Simulation summary

Within Stillinger-Weber (force field), Cd4Hg2Se5S [P3m1] is found to have a bulk modulus of 54 GPa.

ordered Sc0.5Al0.5N [R3m] was studied in DFT (PBE), where its calculated widest gap near the Fermi level equals 3.042 eV and its calculated gap between filled and empty levels equals 3.042 eV.

Fe (iron) [Fm-3m] was studied in MEAM (force field), where its bulk modulus equals 172 GPa. In the lab, Fe (alpha (bcc), Im-3m) shows a bulk modulus of 164 GPa (powder, 298 K, X-ray diffraction in diamond anvil cell).

Within DFT (PBEsol), NdBi2O4Br [P4/mmm] is found to have a lattice constant a of 3.917 Å and a lattice constant c of 9.092 Å. As measured, it has a = 3.928, c = 9.219 Å (diffraction).